Within vdW-DF2, WCl6 (space group R-3) is found to have a unit-cell parameter a of 6.251 angstrom and a c of 17.105 angstrom. In experiments on WCl6 (R-3), a = 6.1, c = 16.71 Å (α).
Within r2SCAN meta-GGA, Rb₃Nb₂AsSe₁₁ (space group Cc, monoclinic) is found to have a unit-cell parameter a of 15.263 angstrom, a unit cell dimension b of 13.598 angstrom, a c of 10.155 angstrom and an interaxial angle β of 99.14 °.
Ru2VSi (space group Fm-3m) was studied in HSE06+D3, where its unit-cell parameter a equals 5.815 angstrom.
Within BEEF-vdW, tetragonal LaOCl (space group P4/nmm, tetragonal) is found to have a unit-cell parameter a of 4.148 angstrom and a c of 7.036 angstrom. Experimentally, it has a = 4.11, c = 6.86 Å (PbFCl type).
La₃Te₄ (space group I4̄3d, cubic) was studied in GGA-PBEsol, where its unit-cell parameter a equals 9.528 angstrom. Experiment gives it a = 9.634 Å (Th3P4 type).
Within BLYP, LaCuOSe (space group P4/nmm, tetragonal) is found to have a unit-cell parameter a of 4.142 angstrom and a c of 9.153 angstrom. Measurements on it find a = 4.067, c = 8.801 Å.
MnNi (space group P4/mmm, tetragonal) was studied in GGA-PBE, where its unit-cell parameter a equals 2.555 angstrom and its c equals 3.583 angstrom. In experiments on MnNi (P4/mmm), a = 2.6, c = 3.55 Å (L1_0, small primitive tetragonal cell).
Within GGA-PBEsol, K₂Sn₂S₅ (space group C2/c, monoclinic) is found to have a unit-cell parameter a of 11.046 angstrom, a unit cell dimension b of 7.788 angstrom, a c of 11.521 angstrom and an interaxial angle β of 107.91 °.
Within BLYP, KSb₅S₈ (space group Pc, monoclinic) (remark: it relaxed far from the starting structure) is found to have a unit-cell parameter a of 9.869 angstrom, a unit cell dimension b of 20.852 angstrom, a c of 13.906 angstrom and an interaxial angle β of 137.50 °.
Pd2Al (space group Pnma) was studied in SCAN, where its unit-cell parameter a equals 5.394 angstrom, its unit cell dimension b equals 4.046 angstrom and its c equals 7.762 angstrom.
Within SCAN, 1T-HfTe₂ is found to have a unit-cell parameter a of 3.970 angstrom and a c of 6.933 angstrom. In experiments on it, a = 3.95, c = 6.66 Å (hexagonal).
Rh₂VSn (space group I4/mmm, tetragonal) was studied in r2SCAN+D3, where its unit-cell parameter a equals 4.092 angstrom and its c equals 7.162 angstrom. Experiment gives it a = 4.062, c = 7.291 Å (diffraction).
Within revPBE, In₄Se₃ (space group Pnnm, orthorhombic) is found to have a unit-cell parameter a of 12.746 angstrom, a unit cell dimension b of 16.326 angstrom and a c of 4.189 angstrom. Experimentally, In4Se3 (Pnnm) has a = 15.29, b = 12.307, c = 4.081 Å (orthorhombic layered, powder XRD, on the paper's own axes).
Within GGA-PBE, beta-K₃AlF₆ is found to have a unit-cell parameter a of 13.559 angstrom and a c of 8.736 angstrom.
Within DFT-LDA, Mo₂BC (space group Cmcm, orthorhombic) is found to have a unit-cell parameter a of 3.062 angstrom, a unit cell dimension b of 17.273 angstrom and a c of 3.029 angstrom.
Within r2SCAN0, ErPt2 (space group Fd-3m) is found to have a unit-cell parameter a of 7.557 angstrom. Experimentally, ErPt2 (Fd-3m) has a = 7.575 Å (diffraction).
Within AM05, CdSiP₂ (space group I4̄2d, tetragonal) is found to have a unit-cell parameter a of 5.644 angstrom and a c of 10.531 angstrom. In the lab, it shows a = 5.678 Å.
Within BEEF-vdW, hexagonal CrH is found to have a unit-cell parameter a of 2.676 angstrom and a c of 4.353 angstrom. When it is measured, a = 2.727 Å (hcp).
Zn₃In₂S₆ (space group P3m1, trigonal) was studied in GGA-PBE, where its unit-cell parameter a equals 3.914 angstrom and its c equals 18.476 angstrom. Experiment gives it a = 3.87, c = 18.9 Å (X-ray diffraction).
Within revPBE+D3, KGaSnSe₄ (space group I222, orthorhombic) is found to have a unit-cell parameter a of 6.414 angstrom, a unit cell dimension b of 8.022 angstrom and a c of 8.027 angstrom.
Within PBE+D3, MoPt (space group Pmma) is found to have a unit-cell parameter a of 4.460 angstrom, a unit cell dimension b of 2.722 angstrom and a c of 4.919 angstrom. Experiment gives MoPt (Pmma) a = 4.475, b = 2.729, c = 4.914 Å (on the paper's own axes).
Bi₄GeTe₇ (space group P3̄m1, trigonal) was studied in B3LYP (remark: it relaxed far from the starting structure), where its unit-cell parameter a equals 4.464 angstrom and its c equals 35.665 angstrom. In experiments on Bi4GeTe7 (P-3m1), a = 4.36, c = 23.92 Å (powder XRD).
Within RPBE, scheelite-type SrMoO₄ is found to have a unit-cell parameter a of 5.545 angstrom and a c of 12.484 angstrom. Experiment gives SrMoO4 (I41/a) a = 5.38, c = 11.97 Å (scheelite type).
Within HSE06+D3, face-centered cubic Pb is found to have a unit-cell parameter a of 4.861 angstrom. Experimentally, it has a = 4.95 Å (polycrystal, 298 K, X-ray powder diffraction).
Within BEEF-vdW, Cr2N (space group P-31m) is found to have a unit-cell parameter a of 4.804 angstrom and a c of 4.515 angstrom. Experimentally, it has a = 4.796, c = 4.47 Å (hexagonal).
pyrite-type MnTe₂ was studied in revPBE+D3 (remark: D3 may have made this false), where its unit-cell parameter a equals 6.442 angstrom. In the lab, MnTe2 (Pa-3) shows a = 6.95 Å (C2 (pyrite type), diffraction).
hcp Cd was studied in BEEF-vdW, where its unit-cell parameter a equals 3.165 angstrom and its c equals 5.474 angstrom. Measurements on it find a = 2.98, c = 5.63 Å (hcp, 298 K).
Within rVV10, Na₇Co₂O₆ (space group C2/c, monoclinic) is found to have a unit-cell parameter a of 14.688 angstrom, a unit cell dimension b of 5.742 angstrom, a c of 10.588 angstrom and an interaxial angle β of 105.48 °.
Ba₂YInTe₅ (space group Cmc2₁, orthorhombic) was studied in vdW-DF-cx, where its unit-cell parameter a equals 4.522 angstrom, its unit cell dimension b equals 19.973 angstrom and its c equals 14.010 angstrom. In experiments on Ba2YInTe5 (Cmc21), a = 4.514, b = 20.087, c = 14.093 Å (153 K, X-ray diffraction, on the paper's own axes).
K₂FeGe₃Se₈ (space group P2₁, monoclinic) was studied in r2SCAN0, where its unit-cell parameter a equals 7.489 angstrom, its unit cell dimension b equals 12.725 angstrom, its c equals 17.719 angstrom and its interaxial angle β equals 97.79 °.
Within r2SCAN+D3, K₃GdF₆ (space group P2₁/c, monoclinic) is found to have a unit-cell parameter a of 6.299 angstrom, a unit cell dimension b of 6.589 angstrom, a c of 10.754 angstrom and an interaxial angle β of 123.88 °. As measured, it has a = 6.376, b = 6.592 Å (single crystal, single-crystal X-ray diffraction, on the paper's own axes).
NbRh3 (space group Pm-3m) was studied in GGA-PBE, where its unit-cell parameter a equals 3.891 angstrom. In experiments on it, a = 3.857 Å (diffraction).